{"formula": "BaLaSb", "sg": "I4/mmm, no. 139", "xc": "PET-OMat-S (machine-learned potential)", "V/N [Å^3/atom]": 38.9}
{"formula": "Mg4WTe3O16", "sg": "C2", "xc": "HSE06", "V/N [Å^3/atom]": 10.9}
{"formula": "InGaAlN3", "sg": "Pmm2, no. 25", "xc": "r²SCAN", "V/N [Å^3/atom]": 12.3}
{"formula": "Cs2LiAgBr2Cl2", "sg": "Pmm2, no. 25", "xc": "r²SCAN", "V/N [Å^3/atom]": 32.5}
{"formula": "In8Sn", "sg": "I4/mmm", "xc": "SevenNet-l3i5 (machine-learned potential)", "V/N [Å^3/atom]": 27.7}
{"formula": "Cu2Pt2NiAl5", "sg": "Amm2, no. 38", "xc": "SevenNet-0 (machine-learned potential)", "V/N [Å^3/atom]": 13.8}
{"formula": "WSnS2Se2", "sg": "Cm, no. 8", "xc": "r²SCAN+rVV10", "V/N [Å^3/atom]": 22.5}
{"formula": "Li3Zn5Ag6", "sg": "Amm2, no. 38", "xc": "r²SCAN", "V/N [Å^3/atom]": 15.2}
{"formula": "Na4CuAgCl6", "sg": "Cmmm", "xc": "GGA-PBEsol", "V/N [Å^3/atom]": 20.5}
{"formula": "RbCuF3", "sg": "I4/mcm, no. 140", "xc": "HSE03", "V/N [Å^3/atom]": 15.1}
{"formula": "TiSn4S9Se", "sg": "Cm", "xc": "r²SCAN+rVV10", "V/N [Å^3/atom]": 22.8}
{"formula": "Sr2GeS4", "sg": "Fddd, no. 70", "xc": "r²SCAN", "V/N [Å^3/atom]": 28.0}
{"formula": "Ti2GaC MAX phase", "xc": "r²SCAN", "V/N [Å^3/atom]": 13.6}
{"formula": "NiSe", "sg": "P-3m1, no. 164", "experiment": "NiSe (P63/mmc): volume = 15.51 Å³/atom (diffraction)", "xc": "r²SCAN+rVV10", "V/N [Å^3/atom]": 18.4}
{"formula": "BaTiP2O8", "sg": "P-3, no. 147", "xc": "LDA", "V/N [Å^3/atom]": 12.9}
{"formula": "SnPb3O8", "sg": "Pm, no. 6", "xc": "MACE-MPA-0 (machine-learned potential)", "V/N [Å^3/atom]": 13.5}
{"formula": "NbW4", "sg": "I4/m", "xc": "SevenNet-l3i5 (machine-learned potential)", "V/N [Å^3/atom]": 16.4}
{"formula": "Fe2S3N", "sg": "Pm, no. 6", "xc": "GGA-PBEsol", "V/N [Å^3/atom]": 11.6}
{"formula": "Ti4AlSiN2", "sg": "P-6m2, no. 187", "xc": "PET-MAD-S 1.6 (machine-learned potential)", "V/N [Å^3/atom]": 12.8}
{"formula": "Sc3Se", "sg": "Cmcm, no. 63", "xc": "GGA-PBEsol", "V/N [Å^3/atom]": 20.5}
{"formula": "Sc6TaO12", "sg": "R-3, no. 148", "xc": "GGA-PBEsol", "V/N [Å^3/atom]": 11.3}
{"formula": "FeRh4Si2", "sg": "R-3m, no. 166", "xc": "r²SCAN", "V/N [Å^3/atom]": 13.6}
{"formula": "Y3Ag2In", "sg": "P4/mmm, no. 123", "xc": "GGA-PBEsol", "V/N [Å^3/atom]": 23.9}
{"formula": "Li2SiO3", "sg": "Cmc21, no. 36", "experiment": "volume = 9.84 Å³/atom (diffraction)", "xc": "GGA-PBEsol", "V/N [Å^3/atom]": 9.8}